| Crystal | Symmetry | System | experimental value | Method | Volume [Å³/atom] |
|---|---|---|---|---|---|
| Ta2O5 | Cmmm | +1% biaxial strain in the (001) plane | unstrained Ta2O5 (Pmmm): volume 12.73 Å³/atom (diffraction) | PET-OMAD-S (machine-learned potential) | 14 |
| AgCuHgSnS4 | I-4 | +1% biaxial strain in the (100) plane | - | r²SCAN | 23 |
| InGaAl2N4 | R-3m, No. 166 | (0001) in-plane biaxial strain of +2% | - | PET-OMat-S (machine-learned potential) | 10 |
| CdPbSSe | P-6m2, No. 187 | - | - | rev-vdW-DF2 | 26 |
| scandium tantalate | I-4m2, No. 119 | under uniaxial strain of -1.5% in the [001] direction | - | GGA-PBEsol | 13 |
| Al3PSb2 | P3m1 | +0.8% uniaxial strain along [0001] | - | PET-OMAD-S (machine-learned potential) | 26 |
| Ba2HgO2Br2 | C2/m | - | - | r²SCAN | 27 |
| RaN2 | C2/c, No. 15 | - | - | r²SCAN | 20 |
| MgIn2HfO6 | R3, No. 146 | under uniaxial strain of -3% in the [11-20] direction | - | GGA-PBEsol | 12 |
| Ti3VC3N | R3m | - | - | GGA-PBEsol | 9 |
| Sc6Al2NO | Fm-3m | - | - | GGA-PBEsol | 17 |
| Ti6AlGaC2 | Fm-3m | - | - | PET-OMAD-S (machine-learned potential) | 14 |